Computed values

| formula | symmetry | system | experiment | functional | remark | result |
|---|---|---|---|---|---|---|
| Sn2CGe | R3m, #160 | - | - | PBE+D3 | - | density of states within about 0.2 eV of the Fermi level 0.340 states/eV per atom; mean Fermi velocity 9.186 10⁵ m/s |
| sodium peroxide | P4/mmm, #123 | - | - | PBEsol+D3(BJ) | - | density of states within about 0.4 eV of the Fermi level 0.511 states/eV per atom |
| Hf6BiSb | P-6m2, #187 | - | - | SevenNet-l3i5 (machine-learned potential) | - | formation energy -0.13 eV/atom |
| PdCo2Ni | Pmm2, #25 | - | - | DFT-PBEsol | - | density of states within about 0.2 eV of the Fermi level 1.042 states/eV per atom; mean Fermi velocity 2.769 10⁵ m/s; spin polarisation near the Fermi level -71.28 %; largest spin moment on one atom 1.922 μB |
| stannite CCdTS | I-42m, #121 | (001) plane strained biaxially by -1.2% | - | PBE+D3 | - | energy relative to the unstrained cell 1.335 meV/atom; mean in-plane stress, positive in tension -0.869 GPa |
| SnC3 | P-4m2, #115 | - | - | rev-vdW-DF2 | - | elastic constant C33 454.6 GPa; elastic constant C44 69.66 GPa; Poisson's ratio (Hill average) 0.276; Vickers hardness (empirical estimate) 15.29 GPa; longitudinal speed of sound in a polycrystal 7.319 km/s; transverse speed of sound in a polycrystal 4.070 km/s |
| NiCoC2O6 | R-3, #148 | - | - | DFT (LDA) | - | density 4.663 g/cm³; mean distance to the nearest neighbour 1.435 Å; lattice constant a 4.545 Å; lattice constant c 14.19 Å; mean distance from the Ni site to its 6 nearest neighbours 2.019 Å |
| CoNi3Si8 | Cmmm, #65 | (001) plane strained biaxially by -0.5% | - | MACE-MPA-0 (machine-learned potential) | - | energy relative to the unstrained cell 0.569 meV/atom; mean in-plane stress, positive in tension -1.382 GPa |
| InCuSc2O4 | P-6m2 | on the lattice of InCuGa2O4 | - | DFT-r2SCAN | - | elastic constant C44 5.55 GPa; Poisson's ratio (Hill average) 0.412 |
| CdHgSSe | P3m1, #156 | - | - | Stillinger-Weber (force field) | without LO-TO splitting | highest zone-center phonon frequency 357 cm-1 |
| ZrTaGe2 | R-3m | - | - | DFT-r2SCAN | doubtful: it includes the strain energy of another functional's geometry | formation energy -0.42 eV/atom |
| Mg5ZnO6 | Cmmm, #65 | (001) plane strained biaxially by +1% | - | DFT (LDA) | - | theoretical smallest direct gap 3.674 eV |
| cuprous aluminate | P4mm, #99 | - | CuAlO2 (delafossite, R-3m): density = 5.06 g/cm³ | DFT-PBE | - | density 4.629 g/cm³; mean distance to the nearest neighbour 1.953 Å; lattice constant a 3.642 Å; mean distance from the Al site to its 4 nearest neighbours 1.822 Å |
| tungsten triselenide | Pm-3m, #221 | - | - | DFT-r2SCAN | - | density 5.883 g/cm³; mean distance to the nearest neighbour 2.458 Å; lattice constant a 4.916 Å; shortest distance from W to another atom 2.458 Å |
| WGeO4 | Pnna, #52 | - | - | DFT-PBE | - | volume 13.7 Å³/atom |
| zinc(II) oxide | - | pressure: 10 GPa | ZnO (P63mc) at ambient pressure: volume = 11.90 Å³/atom (293 K, diffraction) | DFT-PBE | - | volume 11.6 Å³/atom |
| TaNbRu5Pt | Pmm2, #25 | (001) plane strained biaxially by -2% | - | DFT-PBE | - | longest distance from Ru to its first shell of neighbours 2.792 Å; strain normal to the (001) plane 2.148 % |
| HgSiO3 | R32 | - | - | PBE+D3 | doubtful: the gap is so narrow that the bands may be crossed or inverted | theoretical smallest direct gap 0.500 eV |
| In6PAs5 | P3m1, #156 | - | - | r2SCAN+D3(BJ)-ATM | - | volume 27.7 Å³/atom |
| BaZnAsF | P4/nmm, #129 | - | - | DFT-PBE | - | theoretical band gap 0.27 eV |
| SnZnSeTe | P3m1, #156 | - | - | DFT-PBE | - | lowest optical phonon at the zone centre (negative if imaginary) 24.94 cm⁻¹ |
| MgHfB4 | Pmmm, #47 | - | - | SevenNet-0 (machine-learned potential) | without LO-TO splitting | highest zone-center phonon frequency 725 cm-1 |
| FeCoB2 | I-4m2, #119 | +2% [100] uniaxial strain | - | DFT (LDA) | - | density of states within about 0.2 eV of the Fermi level 0.607 states/eV per atom; spin polarisation near the Fermi level -44.73 %; largest spin moment on one atom 1.504 μB |
| Al3FeCo2Ni2 | I4mm, #107 | +1.6% [100] uniaxial strain, lateral dimensions fixed | - | DFT-PBEsol | - | mean distance to the nearest neighbour 2.440 Å; shortest distance from Co to its first shell of neighbours 2.415 Å; longest distance from Co to its first shell of neighbours 2.885 Å |
| scheelite-type sodium perrhenate | - | +3.6% (001) biaxial strain, out-of-plane dimension fixed | - | DFT-PBEsol | - | static dielectric constant 11.0 |
| CdZnSe2 | P63mc | +1.5% biaxial strain in the (0001) plane | - | Stillinger-Weber (force field) | - | volume 25.6 Å³/atom |
| PbTiCSn | Pmm2, #25 | pressure: 2 GPa | - | DFT-r2SCAN | - | density of states within about 0.2 eV of the Fermi level 0.529 states/eV per atom |
| ordered MoSe0.5S1.5 | - | two-dimensional crystal, -1.6% in-plane biaxial strain | - | CHGNet 0.3.0 (machine-learned potential) | without LO-TO splitting | highest zone-center phonon frequency 399 cm-1 |
| Ba2YNbO6 | P4/mmm | - | - | MACE-MPA-0+D3(BJ) (machine-learned potential) | - | bulk modulus 132 GPa |
| Sc2AlN3 | C2/m, #12 | 39% unlike-species pairs, C2/m ordering | - | DFT-PBE | - | theoretical band gap 0.32 eV |
| Ba2MgCl4I2 | I4/mmm, #139 | pressure: 1 GPa | - | DFT-PBEsol | - | theoretical smallest direct gap 3.569 eV |
| PbGe5 | P21 | - | - | DFT (LDA) | - | formation energy 0.19 eV/atom |